## ZrTiS$_{2}$Se$_{2}$, ultrathin sheet, +2% uniaxial strain along a shortest lattice vector
PBEsol results
in-plane transverse strain: -0.389 %

## Cu$_{3}$TaAs$_{2}$I$_{2}$ [#35], -0.75% biaxial strain in the (010) plane
WC results
theoretical energy band gap: 0.42 eV

## CaCo2S4 [Fd-3m]
PBEsol+U results
cell volume per atom: 18.3 Å³/atom

## Mo$_{2}$SSe$_{3}$ [#187], -0.75% biaxial strain in the (0001) plane
GFN1-xTB (tight binding) results
remark: doubtful: it relaxed to a cell whose proportions differ from the given one's by over 8%
electron effective mass m*: 1.67 mₑ

## InAlO3 [P63/mmc], -1% biaxial strain in the (10-10) plane
PBE results
remark: doubtful
reciprocal of the direction-averaged inverse hole effective mass: 1.474 mₑ

## Pb2ZrTiO6 [R3m]
PBE results
cell volume per atom: 13.9 Å³/atom

## Ga$_{3}$AlAs$_{4}$ [#115], +1% biaxial strain in the (001) plane
r²SCAN+D3(BJ) results
lowest optical phonon frequency at Γ (imaginary shown as negative): 72.13 cm⁻¹

## rocksalt LiCl, at 6 GPa
r²SCAN results
remark: doubtful
theoretical energy band gap: 7.70 eV
lab value: LiCl (Fm-3m) at ambient pressure: band gap = 9.4 eV

## Cd2Zn3SeTe4 [R3m], -1.6% uniaxial strain along [1-100]
Stillinger-Weber (force field) results
cell volume per atom: 29.1 Å³/atom

## K$_{2}$CaH$_{2}$Br$_{2}$ [#123]
PBE+D3(BJ) results
electron effective mass m*: 0.83 mₑ

## CuAu-ordered Ga2AsSb [P-4m2], -1% uniaxial strain along [001]
CHGNet 0.3.0+D3(BJ) (machine-learned potential) results
cell volume per atom: 25.1 Å³/atom

## SOD-MgO
PBE+D3(BJ) results
E$_{f}$: -2.47 eV/atom
lab value: MgO (periclase, Fm-3m): formation enthalpy = -143.84 kcal/mol

## MoW$_{3}$S$_{6}$Se$_{2}$ [#8], +1.6% uniaxial strain along [001]
PET-OMAD-S+D3(BJ) (machine-learned potential) results
energy relative to the unstrained structure: 2.916 meV atom⁻¹
tension-positive uniaxial stress: 3.442 GPa

## yavapaiite-type BaMoP$_{2}$O$_{8}$, -1% uniaxial strain along [001]
LDA results
largest local magnetic moment (spin contribution): 1.544 Bohr magnetons
lab value: BaMoP2O8 (C2/m): ordered moment = 1.42 μB (for Mo, with a calculated covalent form factor, at 1.5 K, by neutron diffraction, on a powder)

## ZrGeO$_{4}$ [#166], +2.4% shear strain between [1-100] and [0001]
LDA results
electron effective mass m*: 0.85 mₑ

## HfZrSnS$_{6}$ [#156]
PET-OMat-S+D3(BJ) (machine-learned potential) results
bulk modulus B: 41 GPa

## Pb$_{2}$SSe, ultrathin sheet
r²SCAN results
remark: without LO-TO splitting
ω$_{max}$(Γ): 251 cm⁻¹

## NiAuIn [#156]
PBEsol results
cell volume per atom: 16.3 Å³/atom

## MoWS2Se2 [P-6m2]
PBE+D3(BJ) results
reciprocal of the direction-averaged inverse hole effective mass: 0.761 mₑ

## ZrTiN [#31]
PBE results
cell volume per atom: 14.3 Å³/atom

## Ru2Co2PdNi3 [Pmm2]
PW91 results
D(E) averaged from about 0.2 eV below to about 0.2 eV above E$_{F}$: 1.551 states/eV per atom
spin polarization near the Fermi level: -8.90 %
largest local magnetic moment (spin contribution): 1.408 Bohr magnetons

## ZrSnSSe$_{3}$, ultrathin sheet
r²SCAN+SOC results
remark: doubtful
E$_{vac}$ − E$_{VBM}$: 6.17 eV

## Mo3ReS8 [P-6m2], -3% biaxial strain in the (0001) plane
PBE+D3(BJ) results
cell volume per atom: 16.5 Å³/atom

## ScTi$_{4}$TaGa$_{8}$ [#12]
LDA results
D(E) averaged from about 0.4 eV below to about 0.4 eV above E$_{F}$: 0.685 states/eV per atom

## NbIr$_{3}$ [#221]
LDA results
E$_{f}$: -0.63 eV/atom

## GaAlP$_{2}$ [#160], -3.6% biaxial strain in the (0001) plane
GFN1-xTB (tight binding) results
energy relative to the unstrained structure: 29.50 meV atom⁻¹
mean in-plane normal stress in the tension-positive convention: -6.394 GPa

## Ti4Si3Ge [P2/m]
PET-MAD-S 1.6 (machine-learned potential) results
bulk modulus B: 129 GPa

## MgZnO$_{2}$ [#156], at 10 GPa
PBEsol results
cell volume per atom: 11.1 Å³/atom

## Hf$_{3}$Ti$_{5}$Si$_{8}$ [#6], +0.5% biaxial strain in the (001) plane
PBE results
cell length a: 6.733 Å
b-axis length: 3.722 Å
c lattice constant: 10.17 Å
volumetric mass density: 6.512 g cm⁻³
avg. NN distance r$_{NN}$: 2.526 Å
shortest Ti–neighbor distance in the first coordination shell: 2.547 Å

## WMoCuAl$_{5}$ [#123], -0.8% biaxial strain in the (001) plane
PW91 results
energy relative to the unstrained structure: 2.178 meV atom⁻¹
mean in-plane normal stress in the tension-positive convention: -2.995 GPa

## YGa$_{2}$AlN$_{4}$ [#6], -0.8% uniaxial strain along [100]
PBEsol results
cell length a: 5.157 Å
b-axis length: 3.309 Å
c lattice constant: 5.871 Å
volumetric mass density: 5.161 g cm⁻³
avg. NN distance r$_{NN}$: 1.939 Å
shortest N–neighbor distance in the first coordination shell: 1.835 Å

## Co$_{2}$PtNiGe$_{8}$ [#12], -0.8% biaxial strain in the (001) plane
PBEsol results
cell volume per atom: 15.4 Å³/atom